compound, space group, functional, atomic volume [Å^3/atom], observed
Sn4Bi3, R-3m, r2SCAN+rVV10, 31, -
sulfur tetrachloride (SCl4), Cmmm, r2SCAN+rVV10, 23, -
FeAuSe2, I-42d, DFT-r2SCAN, 24, -
bismuth(III) phosphate (BiPO4), I41/a, DFT-r2SCAN, 12, BiPO4 (P21/m): volume 13.44 Å³/atom (diffraction)